Crystal & Symmetry & System & Functional & Theoretical smallest valence-to-conduction band separation at the same k-point [eV] & observed \\
\hline
NaV2O5 & Pmmn & - & PBE0 & 2.29 & optical gap = 0.9 eV (single crystal, 300 K, ellipsometry) \\
lanthanum oxytelluride & I4/mmm & on the r2SCAN structure & PBEsol-1/2 & 3.43 & - \\
chalcopyrite copper aluminum disulfide & - & - & optB86b-vdW & 1.77 & band gap = 3.5 eV (optical absorption and thermoreflectance) \\
corundum-type vanadium sesquioxide & R$\bar{3}$c & - & r2SCANh & 1.50 & V2O3 (monoclinic, antiferromagnetic insulator, C2/c): band gap = 0.75 eV (single crystal, optical conductivity) \\